DFT results

| Compound | Space group | System | Method | Remark | Result | experiment |
|---|---|---|---|---|---|---|
| calcium iodide | P-3m1 | - | r²SCAN | - | enthalpy of formation -1.87 eV atom⁻¹ | formation enthalpy -533 kJ/mol (hexagonal, 298 K) |
| CdCl2-type cobalt chloride | R-3m | - | LAK | - | magnetization M 1.00 Bohr magnetons per atom | - |
| strontium lithium nitridoaluminate | P-1 | - | PBE0 | - | computed bandgap 4.83 eV | band gap 4.7 eV |
| hexagonal GaPtMn | P6<sub>3</sub>/mmc | - | r²SCAN0 | - | magnetization M 1.46 Bohr magnetons per atom | saturation moment per atom 0.8767 μB (Ni2In type, powder, 4 K, VSM magnetometry) |
| K2WO4 | C2/m | - | vdW-DF3-opt2 | - | enthalpy of formation -2.35 eV atom⁻¹ | formation enthalpy -1580 kJ/mol, or -2.339 eV/atom (monoclinic) |
| rock-salt SmTe | Fm-3m | 4f electrons in the valence | r²SCAN+U | - | a-axis length 6.650 Å | a = 6.594 Å (cubic) |
| MAX-phase Ti<sub>2</sub>GeC | - | - | r²SCAN | - | cohesive energy 6.10 eV atom⁻¹ | - |
| Ga<sub>2</sub>Na<sub>2</sub>GeS<sub>6</sub> | Fdd2 | - | rev-vdW-DF2 | - | a-axis length 12.646 Å; cell length b 22.614 Å; c-axis lattice parameter 7.264 Å | a = 12.405, b = 22.73, c = 7.274 Å (single crystal, 293 K, single-crystal X-ray diffraction, on the paper's own axes) |
| Ta<sub>5</sub>Ge<sub>3</sub> | I4/mcm | - | PBE0 | - | enthalpy of formation -0.52 eV atom⁻¹ | - |
| Bi<sub>2</sub>Ca | Cmcm | - | LDA | - | enthalpy of formation -0.64 eV atom⁻¹ | - |
| orthorhombic dysprosium orthoferrite | - | - | PBE+D3 | - | a-axis length 5.634 Å; cell length b 7.576 Å; c-axis lattice parameter 5.247 Å | a = 5.304, b = 5.598, c = 7.624 Å (orthorhombic perovskite, powder, 300 K, Pbnm setting, x-ray diffraction, on the paper's own axes) |
| FeBaF<sub>4</sub> | Cmc2<sub>1</sub> | - | PBE+U | - | μ<sub>spin</sub>(Fe) 3.40 Bohr magnetons | ordered moment 4.2 μB (for Fe) |
| beryllium | P6<sub>3</sub>/mmc | - | rev-vdW-DF2 | - | bulk elastic modulus 122 GPa | bulk modulus 120.4 GPa (300 K) |
| monoclinic chromium(II) sulfide | - | - | RPBE | - | mean atomic volume 16.1 Å3/atom | CrS (P63/mmc): volume 14.81 Å³/atom (diffraction) |
| CeCu2Si2 | I4/mmm | - | rev-vdW-DF2 | - | bulk elastic modulus 117 GPa | bulk modulus 125 GPa |
| NdPO4 | P21/c | - | HSE06+D3 | 4f levels left out | computed direct band gap 7.66 eV | - |
| AuLa | Pnma | - | PBE+D3 | - | a-axis length 7.473 Å; cell length b 4.833 Å; c-axis lattice parameter 5.928 Å | a = 7.605 Å (single crystal, 295 K, single-crystal X-ray diffraction, on the paper's own axes) |
| AgZr<sub>2</sub> | I4/mmm | - | r²SCAN+D4 | - | enthalpy of formation -0.09 eV atom⁻¹ | - |
| InNaTe<sub>2</sub> | I4/mcm | cell and ions relaxed in r2SCAN+rVV10 | DD-r²SCANH with spin-orbit coupling | - | computed direct band gap 1.73 eV | - |
| monoclinic Li2ZrO3 | C2/c | - | r²SCAN+D4 | - | enthalpy of formation -3.00 eV atom⁻¹ | formation enthalpy -1762.3 kJ/mol (298 K) |
| L12 Rh<sub>3</sub>Sc | - | - | vdW-DF2 | - | enthalpy of formation -0.69 eV atom⁻¹ | formation enthalpy -0.536 eV per atom (give or take 0.015, by direct synthesis calorimetry) |
| half-Heusler TiNiSn | F-43m | - | r²SCAN+rVV10 | - | bulk elastic modulus 141 GPa | bulk modulus 124.9 GPa |
| skutterudite cobalt triarsenide | - | - | r²SCAN+D3 | - | mean atomic volume 17.0 Å3/atom | volume 17.26 Å³/atom (diffraction) |
| Cs2MgSn3Se8 | P212121 | - | optB86b-vdW | - | enthalpy of formation -0.76 eV atom⁻¹ | - |